Simulation summary

[r2SCAN] BaBiO2I (space group No. 107): average volume per atom = 24.8 Å³ per atom [lab value: BaBiO2I (Cmcm): volume = 24.69 Å³/atom (diffraction)]
[rVV10] vanadium ditelluride (space group No. 187), (0001) biaxial strain, ε = +1%: average volume per atom = 27.6 Å³ per atom [lab value: unstrained VTe2 (C2/m): volume = 24.47 Å³/atom (diffraction)]
[TM] barium tin sulfide BaSn2S3 (space group No. 164): average volume per atom = 27.0 Å³ per atom [lab value: BaSn2S3 (P21/m): volume = 26.70 Å³/atom (diffraction)]
[MACE-MPA-0 (machine-learned potential)] barium iridium palladium oxide BaIrPdO6 (space group No. 149), (0001) biaxial strain, ε = -0.8%: average volume per atom = 15.7 Å³ per atom
[r2SCAN+D3(BJ)] Ca2AsPS6 (space group R3), +0.5% biaxial strain in the (0001) plane: average volume per atom = 24.3 Å³ per atom
[LDA] O3-NaScO2 (space group R-3m): average volume per atom = 11.1 Å³ per atom [lab value: volume = 11.77 Å³/atom (diffraction)]
[PBEsol] Ti5Pd (space group Cmmm), +3% uniaxial strain along [100]: average volume per atom = 16.0 Å³ per atom
[r2SCAN+rVV10] manganese carbide Mn2C (space group No. 58): average volume per atom = 10.4 Å³ per atom
[PBEsol] Ba2AlTaO6 (space group Fm-3m): average volume per atom = 12.5 Å³ per atom
[r2SCAN+rVV10] AlBN2 (space group No. 6): average volume per atom = 9.4 Å³ per atom
[AM05] molybdenum cobalt silicide MoCoSi (space group No. 189): average volume per atom = 12.3 Å³ per atom
[optB88-vdW] calcium copper phosphide CaCuP (space group No. 194): average volume per atom = 18.6 Å³ per atom
[OFR2] Y4AsBiSb2 (space group No. 65): average volume per atom = 28.0 Å³ per atom
[r2SCAN] V4AlMo3 intermetallic (space group No. 69): average volume per atom = 14.3 Å³ per atom
[MACE-MPA-0 (machine-learned potential)] Sn3Pb2Si3 (space group Amm2), at 3 GPa: average volume per atom = 28.9 Å³ per atom
[PET-OMAD-S (machine-learned potential)] strontium magnesium zirconium nitride SrMg2Zr3N6 (space group No. 12): average volume per atom = 12.5 Å³ per atom
[PBEsol] ordered In0.25Ga0.5Al0.25As (space group No. 25): average volume per atom = 24.0 Å³ per atom
[HSE06] ε1-copper germanide (space group No. 59), (001) biaxial strain, ε = +0.75%: average volume per atom = 12.8 Å³ per atom
[PBE0-1/3+SOC] cesium hexafluoroaurate (space group No. 166), (0001) biaxial strain, ε = +0.5%: average volume per atom = 19.8 Å³ per atom
[MACE-MPA-0 (machine-learned potential)] titanium nitride Ti4N3 (space group No. 65), -0.75% strain applied along the [010] axis: average volume per atom = 10.8 Å³ per atom
[PBEsol] Zn4S3Se (space group Cm): average volume per atom = 20.0 Å³ per atom
[PET-OMat-S+D3(BJ) (machine-learned potential)] RbCdSbBr3Cl3 (space group No. 1), +0.8% strain applied along the [100] axis: average volume per atom = 33.5 Å³ per atom
[PBEsol] antiperovskite Er3InN: average volume per atom = 21.5 Å³ per atom [lab value: volume = 21.25 Å³/atom (diffraction)]
[SOGGA11-X] MgCu2SnTeSe3 (space group No. 8): average volume per atom = 26.2 Å³ per atom
[BLYP] Rb2SeBr4 (space group I4/mmm), +2% biaxial strain in the (110) plane: average volume per atom = 45.4 Å³ per atom
[rev-vdW-DF2] Pt2Al3 intermetallic (space group No. 139): average volume per atom = 14.9 Å³ per atom
[PBEsol] Ti3Pt2PdGa2Al (space group No. 38): average volume per atom = 15.3 Å³ per atom
[PET-MAD-S 1.6+D3(BJ) (machine-learned potential)] silver cadmium aluminum telluride AgCd2AlTe4 (space group No. 121): average volume per atom = 32.3 Å³ per atom
[TM] ordered W0.5Mo0.5Al (space group No. 6): average volume per atom = 15.0 Å³ per atom
[MACE-MPA-0 (machine-learned potential)] NiAs-type beryllium telluride: average volume per atom = 18.9 Å³ per atom
[SOGGA11] B2 RhGa (space group Pm-3m): average volume per atom = 14.1 Å³ per atom [lab value: volume = 13.55 Å³/atom (diffraction)]
[r2SCAN] tungsten gold selenide WAuSe4 (space group No. 10): average volume per atom = 24.1 Å³ per atom